Calculated properties

compound  symmetry  system  experimental value  functional  calculated E_g^dir [eV]
trigonal elemental selenium  P3221  ε_biax = -1% in the (11-20) plane  unstrained Se (P3221): smallest direct gap = 1.95 eV (at an unstated temperature)  PBEsol+D3(BJ)  0.480
InGa3AlP5  R3m  ε_biax = +2.25% in the (0001) plane  -  HSE03  1.653